DFT results

Within LDA, hexagonal Ni7Al2Ga2 intermetallic in P-6m2 ((0001) biaxial strain, ε = -3%) is found to have a density of electronic states g(E) within roughly 0.4 eV on either side of the Fermi level of 0.571 states/eV per atom.
orthorhombic Ga5P2As2Sb in Imm2 was studied in WC, where its effective mass of electrons equals 0.05 m0.
Within CHGNet 0.3.0 (machine-learned potential), cubic lead tin oxide PbSnO3 in Pm-3m (at 20 GPa) (remark: without LO-TO splitting) is found to have an ω_max(Γ) of 722 1/cm.
tetragonal lanthanum iron aluminum oxide La2FeAlO6 in P4/mmm (at 5 GPa) was studied in vdW-DF-cx, where its magnetic moment equals 0.25 Bohr magnetons per atom.
Within GGA-PBE, orthorhombic iron nickel boride FeNiB in Ima2 (at 16 GPa) is found to have a theoretical E_gap of 0.00 eV.
hexagonal ordered Hf0.5Zr0.5N in P-6m2 was studied in GGA-PBEsol, where its cell volume per atom equals 11.6 Å³/atom.
Within PET-MAD-S 1.6+D3(BJ) (machine-learned potential), trigonal HfSSe in P3m1 (25% unlike-species pairs, P3m1 ordering) is found to have a cell volume per atom of 23.7 Å³/atom.
Within LDA, monoclinic NiCoGeSi in Pm is found to have a density of electronic states g(E) within roughly 0.2 eV on either side of the Fermi level of 0.379 states/eV per atom.
Within GGA-PBEsol, tetragonal lead zirconium titanium oxide Pb2ZrTiO6 in P4/mmm is found to have a heat of formation of -2.45 eV/atom.
Hf2Ta2NbC5 in R-3m (-2% biaxial strain in the (0001) plane) was studied in GGA-PBEsol, where its lattice parameter along the a axis equals 3.123 Å, its c lattice constant equals 39.54 Å, its ρ equals 13.01 g cm⁻³, its nearest-neighbor distance averaged over all atoms equals 2.222 Å, its shortest center-to-vertex distance in the Hf coordination polyhedron equals 2.253 Å and its longest Hf bond length in the first coordination shell equals 2.277 Å.
CdZn3S4 in P-43m (on the lattice of CdZn3Se4) was studied in GGA-PBEsol, where its modulus of rigidity (Hill average) equals 27.22 GPa, its VRH-averaged elastic modulus E equals 65.12 GPa, its single-crystal elastic constant C11 equals 61.53 GPa, its single-crystal elastic constant C12 equals 22.81 GPa and its single-crystal elastic constant C44 equals 34.21 GPa.
tetragonal zinc lead oxide ZnPb3O4 in P4mm (+1% [100] uniaxial strain) was studied in PBE+D3(BJ), where its c lattice constant equals 9.092 Å, its ρ equals 8.490 g cm⁻³, its nearest-neighbor distance averaged over all atoms equals 2.222 Å, its shortest center-to-vertex distance in the O coordination polyhedron equals 2.027 Å, its longest O bond length in the first coordination shell equals 2.360 Å and its mean ε_trans equals -0.513 %.
CaMnPb2 in I4/mmm (on the lattice of SrMnPb2) was studied in GGA-PBE, where its magnetic moment equals 0.95 Bohr magnetons per atom.
tetragonal cerium ruthenium silicide CeRu2Si2 in I4/mmm ((100) biaxial strain, ε = -3%) was studied in MACE-MPA-0 (machine-learned potential), where its cell volume per atom equals 16.7 Å³/atom. When unstrained CeRu2Si2 (I4/mmm) is measured, the volume is 17.15 Å³/atom (diffraction).
Within WC, monoclinic LiPSe2 in Cc is found to have a theoretical minimum vertical band gap of 0.901 eV.
cubic barium strontium zirconium oxide BaSrZr2O6 in Fm-3m was studied in rSCAN, where its effective mass of electrons equals 0.51 m0.
Within GGA-PBE, trigonal lithium barium magnesium oxide Li2Ba2Mg2O5 in P-3m1 is found to have a cell volume per atom of 13.5 Å³/atom.
Within PET-OMat-S (machine-learned potential), monoclinic Pt3Hg3Mg2 intermetallic in Pm is found to have a modulus of rigidity (Hill average) of 16.38 GPa and a VRH-averaged elastic modulus E of 43.80 GPa.
Within GGA-PBEsol, orthorhombic MnFePtCo5 intermetallic in Pmmm (under uniaxial strain of -3.6% in the [001] direction, other dimensions fixed) (remark: doubtful) is found to have a density of electronic states g(E) within roughly 0.2 eV on either side of the Fermi level of 1.543 states/eV per atom, a near-EF spin polarization of 10.17 % and an E(ε) − E(0) of 16.55 meV per atom.
Within PET-OMat-S (machine-learned potential), orthorhombic Cu2SiP2Cl2 in Fmm2 is found to have a cell volume per atom of 23.3 Å³/atom.
Ti7Cu3Al4 in P4mm (-2% biaxial strain in the (001) plane) was studied in EAM (force field), where its E(ε) − E(0) equals 2.493 meV per atom and its ⟨σ∥⟩ (tension positive) equals -1.350 GPa.
D022 Al3Nb was studied in LDA (remark: without LO-TO splitting), where its ω_max(Γ) equals 370 1/cm.
monoclinic lead zirconium tin oxide Pb2ZrSnO6 in Cm was studied in HSE06@PBE, where its theoretical E_gap equals 3.69 eV.
Within PET-OMat-S (machine-learned potential), hexagonal Co6HfGe3Si3 in P-6m2 is found to have a single-crystal elastic constant C44 of 92.82 GPa, a Poisson's ratio (Voigt–Reuss–Hill average) of 0.254, an aggregate compressional wave velocity VP of 6.246 km s⁻¹, a polycrystalline transverse sound velocity of 3.589 km s⁻¹ and a θD from the mean sound velocity of 510.6 K.